Au<sub>2</sub>InSn<sub>3</sub> [P-6m2, no. 187], substitutional Sb on the Sn site (site 4 of 4), 1 out of 18
functional: DFT (LDA)
remark: doubtful: it includes the strain energy of another functional's geometry
substitution energy E<sub>sub</sub>: 0.26 eV

InAlCl<sub>6</sub>, substitutional Se on the Cl site in a sheet, 1 out of 24
functional: DFT-PBEsol
remark: doubtful
VBM depth below vacuum: 7.26 eV

Pb2Cd2SnSe5 [C2/m], neutral Sn-on-Se antisite (next to 6 Pb), 30-atom cell
functional: DFT (LDA)
remark: doubtful: the moment doesn't fit the electron count, so bands are partly filled on this k-mesh
calculated energy of the lowest unoccupied state relative to the highest occupied state: 0.000 eV

Fe<sub>15</sub>Co [Pm-3m, no. 221], neutral Fe vacancy (site 3 of 4), 32-atom supercell, Co-rich conditions
functional: DFT-PBEsol
defect formation energy: 2.43 eV

Mg<sub>4</sub>ScSe<sub>5</sub> (001) [I4/mmm, no. 139], 13.7 Å thick film
functional: DFT-r2SCAN
work function Φ: 2.64 eV

NiAs-type SnCu [P63/mmc], Sb substituting for Cu, 1 in 16
functional: MACE-MPA-0 (machine-learned potential)
substitution energy E<sub>sub</sub>: 0.73 eV

Ag<sub>2</sub>SnSe<sub>3</sub> [Fdd2, no. 43], substitutional Cd on the Ag site (site 1 of 3), 1 out of 8
functional: DFT-HSE06
remark: doubtful: it includes the strain energy of another functional's geometry
substitution energy E<sub>sub</sub>: -0.27 eV

Zr12PS19Te4, sheet
functional: DFT-r2SCAN
cell length a: 12.94 Å
lattice parameter b: 22.41 Å
height difference Δz between the highest and lowest atoms: 3.409 Å

Ba<sub>2</sub>MgAu<sub>4</sub>Zn<sub>3</sub> [P-4m2, no. 115], neutral Ba vacancy, 30-atom host supercell, chemical potentials taken from the elemental phases
functional: DFT-r2SCAN
defect formation energy: 3.00 eV

Fe<sub>2</sub>Si<sub>8</sub>As<sub>3</sub>P<sub>5</sub> [P1, no. 1]
functional: PBEsol+U
median optical transition energy: 3.726 eV

Tl<sub>3</sub>CO<sub>3</sub>F [P6<sub>3</sub>/m, no. 176], substitutional Hg on the Tl site, 1 out of 12
functional: DFT-HSE06
calculated largest E<sub>g</sub> near the Fermi energy: 2.048 eV
calculated energy of the lowest unoccupied state relative to the highest occupied state: 0.000 eV

YNiCuSi<sub>2</sub> [I-4m2, no. 119]
functional: DFT (LDA)
electronic DOS in a window of about ±0.2 eV centered on the Fermi energy: 0.386 states/eV per atom

BaZrAs2O8 [P-3], Si substituting for As, 1 in 6
functional: r2SCAN+D3(BJ)
total magnetic moment per cell: 1 μB
largest atomic spin magnetic moment: 0.445 μB

TlPbBr<sub>3</sub> (110) [Cmcm, no. 63], 12.4 Å thick film
functional: r2SCAN+rVV10
remark: doubtful: it includes the strain energy of another functional's geometry
surface energy σ: 0.28 J/m2

SrNiTeO6 [P312], (11-20) surface, 7.5 Å film
functional: DFT-HSE06
remark: doubtful: the cells may be in different spin or electronic states, so their differences needn't come from the stated change
calculated direct band gap: 2.057 eV

PtPdSi<sub>4</sub> (11-20) [R-3m, no. 166], 8.2 Å thick film
functional: DFT-r2SCAN
electronic DOS in a window of about ±0.2 eV centered on the Fermi energy: 0.209 states/eV per atom

Mg<sub>2</sub>Ir<sub>5</sub>B<sub>2</sub>As [P4/mbm, no. 127], substitutional Ga on the B site, 1 out of 12
functional: DFT-PBEsol
electronic DOS in a window of about ±0.4 eV centered on the Fermi energy: 0.304 states/eV per atom

L12 Ni<sub>3</sub>Sn, substitutional Ge on the Ni site, 1 out of 24
functional: DFT-PBEsol
electronic DOS in a window of about ±0.4 eV centered on the Fermi energy: 0.587 states/eV per atom

BaTeS<sub>3</sub> (001) [Pnma, no. 62], 5.5 Å thick film
functional: SG4
VBM depth below vacuum: 4.69 eV

Ta<sub>4</sub>Ga<sub>2</sub>N [Pbam, no. 55]
functional: DFT-PBEsol
heat of formation: -0.54 eV/atom

YScN<sub>2</sub> [C2, no. 5], neutral N vacancy (site 1 of 3), 36-atom supercell
functional: DFT-r2SCAN
average displacement of first-nearest-neighbor atoms away from the defect site: 0.088 Å
greatest distance moved by any host atom: 0.128 Å

In3BiSe [P21/m], (100) surface, 13.0 Å film
functional: HLE17
remark: doubtful
work function Φ: 5.24 eV

V<sub>7</sub>Co [Im-3m, no. 229]
functional: r2SCAN+rVV10
electronic DOS in a window of about ±0.4 eV centered on the Fermi energy: 1.237 states/eV per atom

CdZnS<sub>2</sub>, (110) film, film thickness ca. 10 Å, Miller–Bravais indices {21-30} in the hexagonal parent, Te substitution at the outermost S positions
functional: HISS
VBM depth below vacuum: 6.26 eV

Hf3Zr3C4N2 [P-3m1], B substituting for N, 1 in 6
functional: DFT-PBEsol
substitution energy E<sub>sub</sub>: 2.95 eV

RuNi<sub>4</sub>Al<sub>5</sub> [P4/mmm, no. 123]
functional: r2SCAN+rVV10
volume: 12.0 Å³/atom

Sc<sub>5</sub>Si<sub>6</sub> [P2/m, no. 10]
functional: DFT-r2SCAN
cell length a: 3.701 Å
lattice parameter b: 3.943 Å
lattice parameter c: 13.52 Å

9M-BaIrO<sub>3</sub>, substitutional Co on the Ir site (site 2 of 4), 1 out of 6
functional: DFT-PBEsol
electronic DOS in a window of about ±0.4 eV centered on the Fermi energy: 0.500 states/eV per atom
degree of spin polarisation around E<sub>F</sub>: -15.91 %
total magnetic moment per cell: 3.518 μB
largest atomic spin magnetic moment: 0.480 μB

YNi<sub>4</sub>Ga<sub>2</sub>Al (11-20) [R-3m, no. 166], 10.0 Å thick film
functional: HISS
remark: doubtful: it includes the strain energy of another functional's geometry
surface energy σ: 1.67 J/m2

Pd<sub>2</sub>Te<sub>3</sub> (11-20) [R-3m, no. 166], 6.0 Å thick film
functional: DFT-r2SCAN
work function Φ: 4.84 eV

open-framework Si (Si24) [Cmcm]
functional: DFT-HSE06
calculated largest E<sub>g</sub> near the Fermi energy: 1.143 eV
calculated energy of the lowest unoccupied state relative to the highest occupied state: 1.143 eV
experimental value: band gap 1.29 eV (powder, optical absorption edge)

LiScI4 [C2/m], sheet, 4 layers
functional: HSE06+D3
remark: doubtful
electron effective mass: 0.73 m₀